{"compound": "Gd3In5O12", "space_group": "Ia-3d, #230", "method": "r²SCAN", "O quadrupolar coupling constant CQ (absolute value) [MHz]": 2.93, "highest nuclear quadrupole resonance frequency of oxygen [MHz]": 0.817}
{"compound": "C11H14BrKN4O2Pt", "space_group": "C2/m", "method": "r²SCAN+rVV10", "calculated band gap [eV]": 2.95}
{"compound": "Al2AuCu6", "space_group": "P-1, #2", "method": "r²SCAN", "plasma frequency ωp [eV]": 7.50, "Fermi-surface rms average of vF [×10⁵ m/s]": 10.0, "product of resistivity and mean free path [×10⁻¹⁶ Ω m²]": 9.08, "plasma frequency along the direction where it is lowest [eV]": 7.26, "maximum plasma energy ħω_p [eV]": 7.74, "resistivity × MFP along the best axis [×10⁻¹⁶ Ω m²]": 8.66}
{"compound": "C2H8N2S2Zn2", "space_group": "Pbca", "method": "r²SCAN+rVV10 shifted to the HSE06 gap", "RI at 589 nm (along a)": 2.00, "nb(589 nm)": 1.93, "refractive index for 589 nm light polarised parallel to the c-axis": 1.96}
{"compound": "Bi2ErK3Te6", "space_group": "C2/m, #12", "method": "r²SCAN+rVV10", "remark": "4f levels left out", "formation energy relative to the convex hull [meV per atom]": 3, "crystallographic density Dx [g/cm3]": 5.69, "formation enthalpy with spin-orbit coupling [eV per atom]": -0.985}
{"compound": "Ag2MnSe3", "space_group": "C2/c", "method": "r²SCAN", "on-site magnetic moment m_Ag [μB]": -0.04, "on-site magnetic moment m_Mn [μB]": 3.73}
{"compound": "MgO9Zr4", "space_group": "C2/m, #12", "method": "GW (G0W0 from r²SCAN)", "calculated Eg^dir [eV]": 5.75, "quasiparticle weight at the valence band maximum": 0.77, "quasi-particle pole strength at the conduction band bottom": 0.83, "calculated Eg (with SOC) [eV]": 5.73, "calculated min. direct gap (incl. SOC) [eV]": 5.75}
{"compound": "C29H35NO6", "space_group": "P1, #1", "method": "HSE", "calculated Eg^dir [eV]": 4.16, "calculated Eg (with SOC) [eV]": 4.14}
{"compound": "CGa6V10", "space_group": "P-31m, #162", "method": "r²SCAN", "main component Vzz of the EFG tensor at Ga [×10²¹ V/m²]": -6.85, "EFG asymmetry parameter η at the Ga site": 0.75, "Ga quadrupolar coupling constant CQ (absolute value) [MHz]": 28.3, "highest nuclear quadrupole resonance frequency of gallium [MHz]": 15.4, "main component Vzz of the EFG tensor at C [×10²¹ V/m²]": -0.31, "EFG asymmetry parameter η at the C site": 0.00}
{"compound": "LiRh", "space_group": "P-6m2", "method": "HSE", "calculated band gap [eV]": 0.00, "lab value": "band gap = 0 eV (a metal, no gap)"}
{"compound": "AgCaLaSeTe2", "space_group": "Cmcm, #63", "method": "r²SCAN+rVV10", "mh* (∥ c) [mₑ]": 0.48, "effective mass of holes in the a direction [mₑ]": 0.74, "hole effective mass along the b axis [mₑ]": 1.1}
{"compound": "Ag4CuGa2", "space_group": "Cmmm, #65", "method": "r²SCAN", "plasma frequency ωp [eV]": 6.51, "Fermi-surface rms average of vF [×10⁵ m/s]": 9.90, "product of resistivity and mean free path [×10⁻¹⁶ Ω m²]": 12.1, "plasma frequency along the direction where it is lowest [eV]": 4.61, "maximum plasma energy ħω_p [eV]": 7.74, "resistivity × MFP along the best axis [×10⁻¹⁶ Ω m²]": 8.92}